r2SCAN+U gives Co3V2O8 [C2/m] a maximum local magnetic moment of 2.60 μ_B, a μ_0M_s of 0.00 T and an E(lowest non-FM order) − E(FM) of -4 meV per magnetic atom. DFT (PBE) predicts that Ag2F9 [P2/m] has a V/N of 17.5 Å³/atom. r2SCAN+rVV10 predicts that LiBiO2 [P4mm] has a V/N of 14.0 Å³/atom. Experiment gives LiBiO2 (Ibam) a volume of 14.51 Å³/atom (diffraction). DFT (r2SCAN) predicts that RbZnScF6 [Pmma] has an E_f of -3.44 eV atom⁻¹. DFT (r2SCAN) gives MnTlAs [P4/nmm] a density ρ of 7.54 g/cm3, an energy above the lowest-energy combination of other phases of -11 meV atom⁻¹, a cohesive energy (E_coh) of 3.04 eV atom⁻¹ and a density of states at the Fermi level of 0.06 per eV per atom. DFT (r2SCAN) predicts that NiOsP [Pnma] has a density ρ of 13.02 g/cm3, an energy above the lowest-energy combination of other phases of 226 meV atom⁻¹, a cohesive energy (E_coh) of 5.57 eV atom⁻¹ and a density of states at the Fermi level of 0.76 per eV per atom. r2SCAN, harmonic gives Y2Be2O5 [C2/c] a lowest Γ-point optical phonon frequency (r2SCAN, negative if imaginary) of -82 1/cm, a max. phonon frequency at q = 0 (r2SCAN, without NAC) of 883 1/cm, a lowest phonon frequency at cell-doubling wave vectors from r2SCAN (negative values denote imaginary modes) of -88 1/cm, a r2SCAN most negative phonon frequency (0 if no imaginary modes) of -88 1/cm and an ω_max (r2SCAN) of 968 1/cm. DFT (r2SCAN) gives BaSrPt2O6 [P3m1] a density ρ of 7.79 g/cm3, an energy above the lowest-energy combination of other phases of 51 meV atom⁻¹ and a cohesive energy (E_coh) of 4.88 eV atom⁻¹. DFT (r2SCAN) gives AgGaSiTe4 [Pc] an E_f of -0.23 eV atom⁻¹. DFT (r2SCAN) predicts that VCoNi2 [I4/mmm] has an E_f of -0.14 eV atom⁻¹. DFT (r2SCAN) predicts that MnIr5Zn3Sn [R3m] has a modulus of rigidity (G) of 94 GPa and a Young's modulus of 248 GPa. hybrid DFT (HSE06) predicts that NeSrTa2O6 [Amm2] has a V/N of 13.0 Å³/atom. DFT (r2SCAN) gives Cs3IO5 [Cmcm] a net spin moment of 0.00 μB/atom. r2SCAN+rVV10 predicts that Na2PdTe2 [Immm] has an E_f of -0.77 eV atom⁻¹. DFT (r2SCAN) gives BiBe2F7 [C2/m] a density ρ of 4.01 g/cm3 and a cohesive energy (E_coh) of 4.69 eV atom⁻¹. DFT (r2SCAN) gives ZnMn2O3 [P-4m2] a density ρ of 4.96 g/cm3, an energy above the lowest-energy combination of other phases of 3 meV atom⁻¹ and a cohesive energy (E_coh) of 4.55 eV atom⁻¹.